Calculated properties

Calculations on the (10-1) face of PtSbI (P21/m, #11) with r2SCAN+rVV10 yield a surface energy of 0.21 J/m².
With DFT (PBEsol), we obtain for V2WRu (Fm-3m) a magnetic moment of 0.00 μB per atom.
With DFT (r2SCAN), we obtain for the (114) face of scheelite-type CrSrO4 (no spin) (remark: perhaps lowered by a distortion) a surface energy of 0.54 J/m².
Calculations on half-Heusler MnNiSb (F-43m) with DFT (r2SCAN) yield a largest atomic moment of 3.89 μB, a magnetisation of 0.92 T, a size of the spin polarisation at Fermi level of 55 % and a lead of parallel spins over the best other order of 162 meV per magnetic atom. When MnNiSb (F-43m) is measured, the ordered moment is 3.79 μB (for Mn, 15 K, polarized neutron scattering) and the saturation magnetisation is 0.892 T (Heusler).
With r2SCAN+rVV10, we obtain for Cd2HgTe3 (Cc, #9) a volume of 34.6 Å³ per atom.
With DFT (r2SCAN), we obtain for Ir4CaBa (P-3m1, #164) a bulk modulus of 158 GPa.
With DFT (r2SCAN), we obtain for AgPaO3 (Pnma) a density of 8.74 g/cm³, an energy above competing phases of 21 meV/atom and a cohesive energy of 6.27 eV/atom.
Calculations on the (010) face of Ga2Y10TeS7 (Pm, #6) with DFT (r2SCAN) (remark: on the Y5GaS4 side of (010), with the saddle 0.25 eV below the gas) yield a barrier to splitting gaseous NH3 in r2SCAN of 0.00 eV.